Computed values

## zb-Al0.67Sc0.33N:Y with Y on 4.17% of cation sites, zero external stress, random alloy modelled by one Al30Sc16Y2N48 SQS
r2SCAN+rVV10 results
remark: not checked against measurements
cell length a: 4.567 Å

## Heusler Pd2HfAl (Fm-3m)
DFT-PBEsol results
remark: the lattice has imaginary phonons at 295 K in one or more functionals
cell length a: 6.355 Å
lab value: a = 6.367 Å (295 K, powder X-ray diffraction)